Computed values

* hexagonal Li9Sn4 in P6_3/mmc: MACE-MPA-0 (machine-learned potential) B0 27 GPa
* MgI2, sheet, -0.8% uniaxial strain in its plane, at right angles to a shortest lattice vector: vdW-DF-cx E_strained − E_unstrained 0.285 meV per atom, 2D uniaxial stress σ (positive in tension) -0.231 N/m
* tetragonal ZnSnO2 in P4mm: DFT-LDA directionally averaged hole effective mass (harmonic mean) 1.058 m_e
* hexagonal CaPt2Al9 in P6/mmm, (0001) plane strained biaxially by +1%: DFT (PBEsol) (remark: doubtful) density of electronic states g(E) within roughly 0.4 eV on either side of the Fermi level 0.342 states/eV per atom
* rhombohedral AgScPBr in R3m: DFT (PBE) lowest optical-branch frequency at the BZ center (negative for an imaginary mode) 68.88 1/cm, mean electronic dielectric constant ε∞ 8.702, n_avg (long-wavelength limit, mean over directions) 2.950
* ZnCl2 in I-42d: DFT (PBE) (remark: doubtful) mean atomic volume 29 Å³/atom; vs measured: ZnCl2 (P21/c): volume 25.33 Å³/atom (diffraction)
* L12-ordered Fe3Pt: DFT (PBE) ΔHf -0.1 eV/atom
* monoclinic Si5Ge2Sn3 in Cm, (001) in-plane biaxial strain of +3%, no out-of-plane cell relaxation: DFT-LDA (remark: doubtful: the k-mesh, or the interpolation on it, may be too coarse) density of electronic states g(E) within roughly 0.2 eV on either side of the Fermi level 0.052 states/eV per atom
* monoclinic Sc3AlO6 in Cm: MACE-MPA-0 (machine-learned potential) (remark: without LO-TO splitting) highest Γ-point phonon frequency 674 1/cm
* hexagonal Al2B2N3Sb in P-6m2: rev-vdW-DF2 density of electronic states g(E) within roughly 0.2 eV on either side of the Fermi level 0.482 states/eV per atom
* orthorhombic Sn3SiGe4 in Amm2: PET-OMAD-S (machine-learned potential) mean atomic volume 27 Å³/atom
* Mg2SnGeO6 in R3: HSE06 hybrid DFT computed band gap 4.7 eV
* ReMoS2Se2, sheet, in-plane εxx = εyy = +1%: DFT (PBE) average nearest-neighbor distance 2.440 angstrom, z_max − z_min of the atomic positions 3.380 angstrom, shortest S–neighbor distance in the first coordination shell 2.374 angstrom, d_max from S to its first coordination shell 2.484 angstrom
* tetragonal SrCrO2 in P4/mmm: DFT (PBE) largest local spin magnetic moment μ_spin 3.048 μ_B
* indium(III) antimonide, +2% [001] uniaxial strain: PET-OMat-S (machine-learned potential) lowest optical-branch frequency at the BZ center (negative for an imaginary mode) 159.7 1/cm
* monoclinic MgCdZnO3 in Cm, (001) plane strained biaxially by +3%: DFT (PBE) unit-cell parameter a 12.64 angstrom, b-axis length 3.494 angstrom, c-axis length 7.916 angstrom, crystal density 4.914 g/cm^3, average nearest-neighbor distance 2.045 angstrom, shortest Zn–neighbor distance in the first coordination shell 1.995 angstrom
* ZrSiO4 in F-43m: SevenNet-l3i5 (machine-learned potential) mean atomic volume 24 Å³/atom; vs measured: ZrSiO4 (I41/amd): volume 10.90 Å³/atom (diffraction)
* trigonal HgCdSe2 in P3m1, +1.5% shear deformation between [1-100] and [0001]: Stillinger-Weber (force field) lowest optical-branch frequency at the BZ center (negative for an imaginary mode) 58.76 1/cm
* hexagonal Cu5Co3 in P-6m2, under 12 GPa pressure: DFT (PBE) density of electronic states g(E) within roughly 0.2 eV on either side of the Fermi level 1.124 states/eV per atom, spin polarisation near the Fermi level -73.26 %, largest local spin magnetic moment μ_spin 1.570 μ_B
* tetragonal GeSi5N8 in I-4, +1.5% [110] uniaxial strain: SevenNet-l3i5 (machine-learned potential) E_strained − E_unstrained 2.617 meV per atom, uniaxial normal stress (compression negative) 5.554 GPa
* WSeTe, sheet: DFT (PBEsol) (remark: doubtful) ionisation energy 5.3 eV
* zinc-blende BP in F-43m, -1% uniaxial strain along [111]: PBE+D3(BJ) E_strained − E_unstrained 1.578 meV per atom, uniaxial normal stress (compression negative) -4.329 GPa
* beta-gallia, (010) plane strained biaxially by -0.75%: DFT (PBEsol) mean atomic volume 10 Å³/atom; vs measured: unstrained Ga2O3 (C2/m): volume 10.44 Å³/atom (273 K, diffraction)
* tetragonal Sn2GeSi in P-4m2: PBE+D3 (remark: doubtful) G_VRH 29.60 GPa, Hill-averaged Young's modulus 74.66 GPa, elastic stiffness coefficient c11 96.64 GPa, elastic stiffness coefficient c12 20.61 GPa, elastic stiffness coefficient c13 38.57 GPa, elastic stiffness coefficient c33 80.69 GPa